| Compound | Symmetry | Case | Theory | Remark | Energy of formation [eV per atom] | measured |
|---|---|---|---|---|---|---|
| NbTa2Si6 | C222 | - | PBEsol | - | -0.6 | - |
| GaBi2LaBr3 | P4/mmm | - | r²SCAN | - | -0.8 | - |
| WS2 | P6_3/mmc | ultrathin sheet, 1-layer slab | LDA | - | -1.0 | - |
| Si3CGe2 | P3m1 | - | AM05 | doubtful: it includes the strain energy of another functional's geometry | 0.3 | - |
| BiSb3Te6 | Pm | - | r²SCAN | doubtful: it includes the strain energy of another functional's geometry | -0.1 | - |
| ordered W0.5Mo0.5S2 | Cm | - | LDA | doubtful: it includes the strain energy of another functional's geometry | -1.1 | - |
| ordered K0.5Na1.5Se | P-4m2 | - | LDA | - | -1.1 | - |
| PtNi3Y4Sb4 | P-43m | - | r2SCAN+rVV10 | - | -1.1 | - |
| Al2ScInO6 | P2_1/c | - | PBEsol | doubtful: it includes the strain energy of another functional's geometry | -2.7 | - |
| Cd6S3Te2Se | P31m | - | PBE | - | -0.6 | - |
| BeSiCTe | R3m | sheet, 1 layer | LDA | doubtful: it includes the strain energy of another functional's geometry | 0.7 | - |
| marcasite-type RuTe2 | Pnnm | - | PET-OMAD-S (machine-learned potential) | - | -0.3 | RuTe2 (Pa-3): formation enthalpy -121.1 kJ/mol (powder, 298.15 K, Knudsen effusion mass spectrometry at 860-1030 K) |
| eta-AuSn4 | Ccce | - | PBEsol | - | -0.1 | AuSn4 (Aea2): formation enthalpy -39.5 kJ/mol (by solution calorimetry) |
| MoTiWS6 | Cm | - | optB88-vdW | doubtful: it includes the strain energy of another functional's geometry | -1.1 | - |
| AlGaSe3 | Cm | - | PBEsol | - | -0.6 | - |
| ordered Sn0.5Si0.5S0.5Te0.25Se1.25 | - | ultrathin sheet | PBE | doubtful: it includes the strain energy of another functional's geometry | -0.3 | - |
| Cd3S2Se | Imm2 | - | PET-OMAD-S (machine-learned potential) | - | -0.6 | - |
| ordered In0.5Ga0.5Se | R3m | ultrathin sheet, 1-layer slab | LDA | doubtful: it includes the strain energy of another functional's geometry | -0.4 | - |
| NbTiZrN3 | Imm2 | - | PET-MAD-S 1.6 (machine-learned potential) | - | -1.7 | - |
| ZnCa2BN3 | I4/mmm | - | MACE-MPA-0 (machine-learned potential) | - | -0.7 | - |
| ordered Sb2S0.5Se0.5Te2 | Cm | - | PET-MAD-S 1.6+D3(BJ) (machine-learned potential) | - | -0.2 | - |
| HfCaSrGeO6 | F-43m | - | MACE-MPA-0 (machine-learned potential) | - | -2.9 | - |
| ordered Sr2AlTa0.5Nb0.5O6 | I4/mmm | - | PBEsol | - | -3.1 | - |
| hexagonal NiCoP | - | - | LAK | doubtful: it includes the strain energy of another functional's geometry | -0.3 | - |